Formula; Symmetry; System; Functional; Remark; Result; expt.
Ti₂Cu₂Na₄S₇Cl; Pmm2; middle one of the dopant pairs; DFT-r2SCAN; doubtful: the cells may differ in a second way, such as a distortion that only some of them made, so their differences needn't come from the stated change; pair interaction energy E_int (negative values indicate attraction) 0.052 eV; -
Sn₂AlInO₆; R3; V_In⁰, 40 atoms per supercell, pure elements as reference; WC; doubtful: it includes the strain energy of another functional's geometry; formation enthalpy 1.1 eV; -
Al₅BN₆; R3; -; HSE06@PBE; -; "theoretical maximum bandgap in the neighbourhood of the Fermi energy 5.872 eV; theoretical highest occupied to lowest unoccupied eigenvalue gap 5.872 eV"; -
PbFCl-type CaHBr; -; ultrathin sheet, 3L; HSE06@PBE; -; ionization potential 7.5 eV; -
ZrN; P63/mmc; -; PET-OMat-S (machine-learned potential); -; formation energy -1.5 eV per atom; ZrN (Fm-3m): formation enthalpy = -355.28 kJ/mol (298 K)
Co₂FeLi₃O₆; C2/m; V_O⁰ (next to 1 Co, 2 Fe and 3 Li), supercell of 36 atoms; PW91; -; "electronic density of states near the Fermi level (within about 0.4 eV) 0.245 states/eV per atom; spin polarization around the Fermi energy -11.69 %; cell spin magnetic moment 12.91 μ_B; highest spin magnetic moment among all atomic sites 3.933 μ_B"; -
Ga₆N₂As₃Sb; Cm; -; DFT-r2SCAN; -; electronic density of states near the Fermi level (within about 0.4 eV) 0.100 states/eV per atom; -
CdSb-type ZnSb; -; -; PET-OMat-S (machine-learned potential); -; mean atomic volume 25 Å^3/atom; volume = 24.41 Å³/atom (diffraction)
Cu₂HgAgLa₄Sb₈; I4̄2m; -; PET-MAD-S 1.6 (machine-learned potential); -; bulk modulus B_0 61 GPa; -
Hf5C2N3; C2/m; O substituting for N (site 2 of 2), 1 in 9; DFT-PBE; -; electronic density of states near the Fermi level (within about 0.4 eV) 0.244 states/eV per atom; -
full-Heusler Ni₂MnSb; -; -; DFT (LDA); -; net magnetization 1.0 μB per atom; saturation moment per atom = 0.8175 μB (low-temperature magnetization)
galaxite (Al₂MnO₄); -; V_O⁰, supercell of 28 atoms; DFT-r2SCAN; -; "mean radial displacement of the defect's first coordination shell (positive outward) -0.070 angstrom; greatest distance moved by any host atom 0.317 angstrom"; -
MoP; P-6m2; (11-20) surface, 6.4 Å film; DFT-PBE; -; electronic density of states near the Fermi level (within about 0.2 eV) 0.751 states/eV per atom; -
Ga₂ZnP₂I₂; -; ultrathin sheet; DFT-PBE; doubtful; electron affinity (EA) 3.7 eV; -
TiZrN₂Cl₂; Pmm2; -; DFT-PBE; doubtful; direction-averaged hole mass m_h (harmonic mean) 0.447 m0; -
InLi; Pm3̄m; In_Li⁰, supercell of 32 atoms, under indium-rich conditions; SCAN; doubtful: it includes the strain energy of another functional's geometry; formation enthalpy 0.3 eV; -